- O3W (P4/nmm): PW91 (remark: without LO-TO splitting) top zone-centre optical mode 1012 cm^-1
- Ga2AlP2As (P3m1): r2SCAN meta-GGA (remark: without LO-TO splitting) top zone-centre optical mode 429 cm^-1
- BiI3, 2D form: DFT (PBE) (remark: without LO-TO splitting) top zone-centre optical mode 142 cm^-1
- Ta2Cr2TiC5 (I4/mmm): SevenNet-l3i5 (machine-learned potential) (remark: without LO-TO splitting) top zone-centre optical mode 715 cm^-1
- ordered LaAg2In0.5Ga0.5 (R-3m): PET-MAD-S 1.6 (machine-learned potential) (remark: without LO-TO splitting) top zone-centre optical mode 138 cm^-1
- GaSe4Ta (Cmmm): PET-OMat-S (machine-learned potential) (remark: without LO-TO splitting) top zone-centre optical mode 231 cm^-1
- BePd (Pm-3m), with the lattice vectors of BeNi: DFT (PBEsol) (remark: without LO-TO splitting) top zone-centre optical mode 588 cm^-1
- Pd2Co2GeSi (P-6m2): PET-OMat-S (machine-learned potential) (remark: not the ground state; without LO-TO splitting) top zone-centre optical mode 313 cm^-1
- wurtzite CdS (P63mc): DFT (PBE) (remark: without LO-TO splitting) top zone-centre optical mode 280 cm^-1; vs experimental value: CdS (F-43m): highest zone-centre phonon = 246 cm⁻¹ (film, 4.1 nm, 100 K, in situ resonant Raman)
- CdHg5Te6 (C2): DFT-LDA (remark: without LO-TO splitting) top zone-centre optical mode 174 cm^-1
- CaGaGeH (P3m1), +2% (0001) biaxial strain: r2SCAN meta-GGA (remark: without LO-TO splitting) top zone-centre optical mode 1258 cm^-1
- BiBrO (Pnma), +1.5% (001) biaxial strain: DFT (PBEsol) (remark: without LO-TO splitting) top zone-centre optical mode 477 cm^-1
- 1T-HfSe2: PET-OMAD-S+D3(BJ) (machine-learned potential) (remark: without LO-TO splitting) top zone-centre optical mode 224 cm^-1
- ScAlO3 (R32): SevenNet-l3i5 (machine-learned potential) (remark: without LO-TO splitting) top zone-centre optical mode 670 cm^-1
- MoNi (P4/mmm), (001) biaxial strain, ε_∥ = +1.6%, ε_⊥ = 0: MACE-MPA-0 (machine-learned potential) (remark: without LO-TO splitting) top zone-centre optical mode 170 cm^-1
- BiLaOS2 (P4/nmm), under uniaxial strain of +0.75% in the [110] direction: r2SCAN+rVV10 (remark: without LO-TO splitting) top zone-centre optical mode 502 cm^-1
- CaF2 (Fm-3m), shear strain of +4.5% between the [001] and [110] directions: revPBE (remark: without LO-TO splitting) top zone-centre optical mode 296 cm^-1; vs experimental value: unstrained CaF2 (fluorite, Fm-3m): highest zone-centre phonon = 323 cm⁻¹ (single crystal, 300 K, Raman spectroscopy)
- MgHgSeTe (R3m), -4.5% uniaxial strain along [1-100], other dimensions held: DFT (PBEsol) (remark: without LO-TO splitting) top zone-centre optical mode 275 cm^-1
- SeTe2Zn3 (P3m1): DFT-LDA (remark: without LO-TO splitting) top zone-centre optical mode 225 cm^-1
- L12 Ir3Ta: DFT (PBE) (remark: without LO-TO splitting) top zone-centre optical mode 170 cm^-1
- SnGeSeTe (R3m), +1% uniaxial strain along [0001]: MACE-MPA-0 (machine-learned potential) (remark: without LO-TO splitting) top zone-centre optical mode 170 cm^-1
- Co7Ir (Fmmm): PET-OMat-S (machine-learned potential) (remark: without LO-TO splitting) top zone-centre optical mode 244 cm^-1
- ordered Mg0.25Zn0.75O (I-42m), +0.75% (001) biaxial strain: DFT (PBE) (remark: without LO-TO splitting) top zone-centre optical mode 515 cm^-1
- C2PbSn (P-4m2): PET-OMAD-S (machine-learned potential) (remark: without LO-TO splitting) top zone-centre optical mode 584 cm^-1